Task: estimate the DFT-LDA result for Sc2InN3 in C2/m (-1.6% biaxial strain in the (001) plane).
Answer: hole effective mass mh* harmonically averaged over directions 0.452 m_0 and half-trace of the in-plane stress tensor (compression negative) -7.576 GPa

Task: estimate the MEAM (force field) result for AlN (+0.75% biaxial strain in the (0001) plane).
Answer: volume 11 Å³ per atom
Experimentally, unstrained AlN (P63mc) has a volume of 10.43 Å³/atom (diffraction).

Q: What does r²SCAN give for V3In2O8 in P4bm?
A: The total magnetic moment per atom is 0.1 μB per atom.

Q: What does GGA-PBEsol give for Ru3Sn2 in R-3m (on the lattice of Fe3Sn2)?
A: The average nearest-neighbor distance is 2.596 angstrom and the average distance from the Ru site to its 11 nearest neighbors is 2.682 angstrom.

Task: estimate the GGA-PBEsol result for LuCrO3 in Pnma (at 9 GPa) (remark: not the ground state; without LO-TO splitting).
Answer: highest phonon wavenumber at q = 0 (without LO–TO splitting) 689 cm⁻¹

Task: estimate the GGA-PBEsol result for LaAs2AlO6 in R3 (at 7.5 GPa).
Answer: lattice parameter a 5.621 angstrom, c 13.14 angstrom, theoretical density 5.703 g cm⁻³, average nearest-neighbor distance 1.917 angstrom and first-shell ⟨d⟩ at the As site 2.056 angstrom

Task: estimate the r²SCAN result for NbMoO5 in I4mm.
Answer: formation energy -2.3 eV per atom

Task: estimate the GGA-PBEsol result for Ti2CrCN2 in P-3m1 (-1.5% biaxial strain in the (11-20) plane).
Answer: lattice parameter a 2.963 angstrom, c 7.027 angstrom, theoretical density 5.769 g cm⁻³, average nearest-neighbor distance 2.053 angstrom, shortest bond length from N to its first coordination sphere 2.021 angstrom and largest N–ligand distance in the first coordination shell 2.107 angstrom

Task: estimate the rev-vdW-DF2 result for HfPtTe4 in P2/m.
Answer: theoretical density 8.635 g cm⁻³, average nearest-neighbor distance 2.775 angstrom, lattice parameter a 6.309 angstrom, unit-cell edge length b 4.019 angstrom, c 6.706 angstrom and angle between the a and c axes of the conventional cell 91.53 degrees

Task: estimate the PBE+D3(BJ) result for ZrCl3 in P6_3/mcm (-1.2% biaxial strain in the (10-10) plane).
Answer: energy difference ΔE with respect to the unstrained lattice 1.908 meV per atom and half-trace of the in-plane stress tensor (compression negative) -0.787 GPa

Q: What does optB88-vdW give for δ′-NbN in P63/mmc (-1% uniaxial strain along [0001]) (remark: without LO-TO splitting)?
A: The highest phonon wavenumber at q = 0 (without LO–TO splitting) is 684 cm⁻¹.

Q: What does AIREBO (force field) give for C in Fd-3m (+1.5% biaxial strain in the (111) plane)?
A: The energy difference ΔE with respect to the unstrained lattice is 10.59 meV per atom and the half-trace of the in-plane stress tensor (compression negative) is 19.30 GPa.

Task: estimate the HSE result for HgZnSiS4 in I-4.
Answer: theoretical VBM–CBM gap 2.8 eV

Task: estimate the GGA-PBE result for NaAgO in I4/mmm (started as I-4m2).
Answer: formation energy -0.8 eV per atom

Q: What does DFT-LDA give for ordered In0.5Ga0.5ClBr in C2/m (-2% biaxial strain in the (100) plane)?
A: The energy difference ΔE with respect to the unstrained lattice is 4.059 meV per atom and the half-trace of the in-plane stress tensor (compression negative) is -1.355 GPa.

Q: What does rVV10+U give for La2CoTiO6 in Fm-3m?
A: The DOS near EF (about ±0.2 eV) is 0.207 states/eV per atom, the spin polarization P close to the Fermi level is 99.95 % and the maximum spin magnetic moment on a single atom is 0.933 μB.
Experimentally, La2CoTiO6 (P21/c) has an ordered moment of 2.88 μB (for Co, 1.5 K, neutron powder diffraction).

Q: What does PET-OMat-S (machine-learned potential) give for Cu3Mn in Pmmm (-1.5% biaxial strain in the (001) plane) (remark: doubtful: it relaxed to a cell whose proportions differ from the given one's by over 8%)?
A: The energy difference ΔE with respect to the unstrained lattice is 2.777 meV per atom and the half-trace of the in-plane stress tensor (compression negative) is -2.356 GPa.

Task: estimate the GGA-PBEsol result for Pb2SeSO6 in Pm (+2% biaxial strain in the (010) plane).
Answer: theoretical VBM–CBM gap 2.9 eV

Q: What does PET-MAD-S 1.6 (machine-learned potential) give for NbMoN2 in P-6m2?
A: The lowest zone-centre optic mode frequency (negative when imaginary) is 143.7 cm⁻¹.

Task: estimate the SevenNet-0 (machine-learned potential) result for Sr3HfSn2O9 in P4/mmm.
Answer: Voigt–Reuss–Hill shear modulus 84.46 GPa, VRH-averaged elastic modulus E 212.7 GPa, second-order elastic constant C11 284.9 GPa, second-order elastic constant C12 74.97 GPa, second-order elastic constant C13 79.57 GPa and second-order elastic constant C33 284.9 GPa

Task: estimate the GGA-PBE result for Cr3Pd3C in I-42d.
Answer: formation energy 0.1 eV per atom

Task: estimate the GGA-PBE result for LaFeO3 in R-3c (no spin).
Answer: DOS near EF (about ±0.2 eV) 1.189 states/eV per atom

Task: estimate the GGA-PBEsol result for Cu2In in P6_3/mmc (on the lattice of Au2In).
Answer: DOS near EF (about ±0.2 eV) 0.287 states/eV per atom

Q: What does GGA-PBE give for TaPbSe2 in P-6m2 (-3% uniaxial strain along [11-20])?
A: The DOS near EF (about ±0.2 eV) is 0.367 states/eV per atom, the average Fermi velocity is 5.069 10⁵ m/s and the uniaxial stress (tension positive) is -3.825 GPa.

Task: estimate the GGA-PBEsol result for PtNiAl2 in P4/mmm (+2.25% shear strain between [010] and [001]).
Answer: DOS near EF (about ±0.2 eV) 0.381 states/eV per atom, average Fermi velocity 7.569 10⁵ m/s, energy difference ΔE with respect to the unstrained lattice 2.189 meV per atom and shear stress σs 2.387 GPa

Task: estimate the MACE-MPA-0+D3(BJ) (machine-learned potential) result for CuAsPCl in P3m1.
Answer: volume 18 Å³ per atom

Q: What does PET-OMat-S (machine-learned potential) give for HfZrWC in P-6m2 (-3% uniaxial strain along [0001])?
A: The energy difference ΔE with respect to the unstrained lattice is 11.12 meV per atom and the uniaxial stress (tension positive) is -7.330 GPa.

Task: estimate the LAK result for cubic CaTiO3 (at 2.5 GPa).
Answer: volume 12 Å³ per atom
Measurements on CaTiO3 (Pnma) at ambient pressure find a volume of 11.18 Å³/atom (298 K, diffraction).

Task: estimate the PET-OMat-S (machine-learned potential) result for rocksalt HfN in Fm-3m.
Answer: Voigt–Reuss–Hill shear modulus 135.6 GPa, VRH-averaged elastic modulus E 345.4 GPa, second-order elastic constant C11 522.8 GPa, second-order elastic constant C12 120.7 GPa, second-order elastic constant C44 103.6 GPa and isotropic Poisson ratio (VRH) 0.274
When HfN (Fm-3m) is measured, the shear modulus is 174 GPa (rock salt), the Young's modulus is 420 GPa (ceramic, 298 K, stoichiometric, porosity unknown), the C11 is 679 GPa (295 K, neutron scattering), the C12 is 119 GPa (rock salt), the C44 is 150 GPa (295 K, neutron scattering) and the Poisson's ratio is 0.25 (cubic).

Q: What does GGA-PBE give for NbWS4 in P2_1/c (at 5 GPa)?
A: The DOS near EF (about ±0.4 eV) is 0.975 states/eV per atom.

Task: estimate the GGA-PBE result for TaNbCo3Ga in P-6m2 (-0.8% uniaxial strain along [0001]).
Answer: DOS near EF (about ±0.4 eV) 1.272 states/eV per atom, energy difference ΔE with respect to the unstrained lattice 0.759 meV per atom and uniaxial stress (tension positive) -2.254 GPa

Task: estimate the GGA-PBEsol result for MnWO4 in Cmmm (spins alternating (001) planes).
Answer: total magnetic moment per atom 0.0 μB per atom